At the revTPSS level, Pd2GeBi (Cm) shows a calculated bandgap of 0.0 eV.

At the revPBE level, Mo3W4N7 (#156) shows a calculated bandgap of 0.0 eV.

At the GGA-PBE level, a 2D form of BiScSe2Te shows a calculated bandgap of 1.5 eV.

At the HSE06@PBE level, AlGa2InO6 (#8) shows a calculated bandgap of 3.8 eV.

At the r²SCAN level, sodium thiophosphate (#217) (+1.5% uniaxial strain along [111]) shows a calculated bandgap of 2.5 eV. Measurements on unstrained Na3PS4 (P-421c) find a band gap of 4.05 eV (powder, UV-vis diffuse reflectance).

At the r2SCAN+rVV10 level, Ti3WSi3Ge (#6) (-1.2% biaxial strain in the (001) plane) shows a calculated bandgap of 0.0 eV.

At the HSE06@PBE level, NbAg3Se4 (#215) shows a calculated bandgap of 2.5 eV.

At the rev-vdW-DF2 level, TaSi4C5 (#156) (+0.75% biaxial strain in the (0001) plane) shows a calculated bandgap of 0.0 eV.

At the DFT-LDA level, tin carbide (#186) shows a calculated bandgap of 1.0 eV.

According to GFN1-xTB (tight binding), TiO2 (P3221) (+2.4% biaxial strain in the (11-20) plane, other dimensions held) has a calculated bandgap of 3.0 eV. As measured, unstrained TiO2 (anatase, I41/amd) has a band gap of 3.2 eV (bulk).

According to BLYP, a 2D form of WAsBr (+1% biaxial strain in its plane) has a calculated bandgap of 0.6 eV.

According to HSEsol, Be2Cd2S3Te (#156) has a calculated bandgap of 0.3 eV.

At the GGA-PBE level, Sn6Ni2Co (#71) shows a calculated bandgap of 0.0 eV.

At the r2SCAN+D3(BJ) level, ordered Sb2Se1.5Te1.5 (#31) (+0.5% biaxial strain in the (010) plane) shows a calculated bandgap of 0.4 eV. When unstrained Sb2Se1.5Te1.5 (alloy) is measured, the optical gap is 0.09 eV (optical properties).

At the r²SCAN level, GaIn3SbP3 (#160) shows a calculated bandgap of 0.4 eV.

According to rev-vdW-DF2, barium monoxide (#129) has a calculated bandgap of 3.3 eV. Measurements on BaO (rocksalt, Fm-3m) find a band gap of 4.0 eV.

According to MS2, AlInPAs (#25) (+2% uniaxial strain along [100]) has a calculated bandgap of 1.6 eV.

At the HSE level, Bi2Mg2Te5 (#164) (remark: doubtful: the step to a band edge, which was taken from another method's bands, may not hold here) shows a calculated bandgap of 0.0 eV.

According to PW91, Sc2YN3 (#164) (remark: doubtful: so small a gap may close between the k-points) has a calculated bandgap of 0.0 eV.

At the r²SCAN level, Sc2GaN3 (Immm) (+3.6% uniaxial strain along [100]) shows a calculated bandgap of 1.2 eV.

At the HSE level, LaCsCl4 (#166) (at 3 GPa) shows a calculated bandgap of 6.0 eV.

At the PBE0@PBE level, Mo3WS3Te5 (#6) shows a calculated bandgap of 1.8 eV.

At the PBE0@PBE level, zinc tin nitride (#166) shows a calculated bandgap of 2.0 eV.

According to r²SCAN, AlB5P6 (#8) (-0.8% uniaxial strain along [100]) has a calculated bandgap of 1.1 eV.

At the GW (G0W0@LDA) level, rock-salt LiCl (Fm-3m) (+1% biaxial strain in the (001) plane) shows a calculated bandgap of 9.1 eV. As measured, unstrained LiCl (NaCl structure, Fm-3m) has a band gap of 9.5 eV (approximate value).

At the HSE level, SnPbO2 (#36) (at 1.5 GPa) shows a calculated bandgap of 2.1 eV.

According to GGA-PBE, rock-salt hafnium monocarbide (#225) (+1% biaxial strain in the (001) plane, other dimensions held) has a calculated bandgap of 0.0 eV.

At the HSE06@PBE level, MoWSSe3 (#156) (+1.5% biaxial strain in the (0001) plane) shows a calculated bandgap of 0.9 eV.

At the HSE06+SOC level, ordered Mg0.5Zn0.5Se (#156) (-0.5% uniaxial strain along [1-100]) shows a calculated bandgap of 2.5 eV.

According to r²SCAN, TiCrCuS4 (#46) has a calculated bandgap of 0.0 eV.

According to GLLB-SC, WMoS3Se (P3m1) (+1.5% biaxial strain in the (0001) plane) has a calculated bandgap of 1.1 eV.

According to GGA-PBEsol, K3Cl2Br (#187) (P-6m2 order with 19% unlike pairs) has a calculated bandgap of 4.2 eV.